HSE06 hybrid DFT predicts that RbCdIrCl6 in P312 has an atomic volume of 30.3 Å³/atom.

MACE-MPA-0 (machine-learned potential) predicts that SnZrO3 in P4mm has an atomic volume of 15.2 Å³/atom.

r2SCAN meta-GGA gives YLuGe2O7 in C2 an atomic volume of 13.9 Å³/atom.

rev-vdW-DF2 predicts that MoVPt2Se8 in P2 has an atomic volume of 21.0 Å³/atom.

GGA-PBEsol predicts that PtNi2 in Cmcm has an atomic volume of 12.1 Å³/atom.

r2SCAN meta-GGA gives HfPd2Ag in P4/mmm an atomic volume of 16.9 Å³/atom.

In the lab, La3V2N6 (I4/mmm) shows a volume of 14.01 Å³/atom (diffraction). r2SCAN meta-GGA predicts that La3V2N6 in I4/mmm has an atomic volume of 13.8 Å³/atom.

GGA-PBEsol gives MnFeCo6Ga4 in I4/mmm an atomic volume of 11.4 Å³/atom.

MACE-MPA-0 (machine-learned potential) gives CaCu2AsSb in P3m1 an atomic volume of 21.7 Å³/atom.

r2SCAN+rVV10 predicts that TaWCo4 in P63mc has an atomic volume of 11.9 Å³/atom.

MACE-MPA-0 (machine-learned potential) gives Zr5Ti3Co2Ag6 in I4mm an atomic volume of 18.1 Å³/atom.

GGA-PBEsol gives Sc8Te3S5Se2 in P1 an atomic volume of 21.4 Å³/atom.

GGA-PBEsol gives PbBiPO5 in P-1 an atomic volume of 15.1 Å³/atom.

r2SCAN meta-GGA predicts that In5P4Sb in I-4 has an atomic volume of 27.4 Å³/atom.

Experimentally, Fe3Ge (P63/mmc) has a volume of 12.21 Å³/atom (diffraction). SevenNet-0 (machine-learned potential) gives D03 Fe3Ge an atomic volume of 11.8 Å³/atom.

r2SCAN meta-GGA gives K4Au4Se7S in Imm2 an atomic volume of 27.5 Å³/atom.